compound; space group; system; functional; result; measured
RuBiO3; Pm-3m, cubic; -; PBEsol+U; "density of states N(E) averaged over approximately EF ± 0.2 eV 0.722 states/eV per atom; spin polarization near the Fermi level -41.90 %; maximum atom-resolved spin moment 0.690 Bohr magnetons"; -
ordered In0.75Ga0.25P; Pmm2, orthorhombic; (001) biaxial strain, ε = -1.5%; PBE+D3(BJ); effective mass of electrons 0.07 m₀; -
Pd4TaCaP4; C2/m, monoclinic; -; DFT-PBE; formation energy per atom -0.54 eV atom⁻¹; -
Ni2Mo2W; C2/m, monoclinic; -; DFT-PBE; "d_min(Mo–first shell) 2.596 Å; longest Mo–X distance (X = first-shell neighbor) 3.062 Å"; -
sinoite (Si2N2O); -; (001) biaxial strain, ε = -0.8%; DFT-PBEsol; "unit cell dimension a 8.859 Å; b-axis lattice constant 5.477 Å; c 4.877 Å; crystallographic density Dx 2.812 g/cm³; average nearest-neighbour interatomic distance 1.668 Å; d_min(O–first shell) 1.630 Å"; "Si2N2O (Cmc21): a = 8.843, b = 5.473, c = 4.835 Å (diffraction, on the paper's own axes); unstrained Si2N2O (orthorhombic, Cmc21): density = 2.81 g/cm³ (theoretical (full) density)"
InGaSb2; P3m1; -; PET-MAD-S 1.6 (machine-learned potential); atomic volume 32.0 Å³ per atom; -
In6TeSe2S3; Cm, monoclinic; under uniaxial strain of -1.2% in the [100] direction; PBE+D3(BJ); atomic volume 28.7 Å³ per atom; -
Co2Fe2ScGe2; Pnnm, orthorhombic; -; DFT-PBE; "unit cell dimension a 6.594 Å; b-axis lattice constant 7.320 Å; c 3.978 Å"; -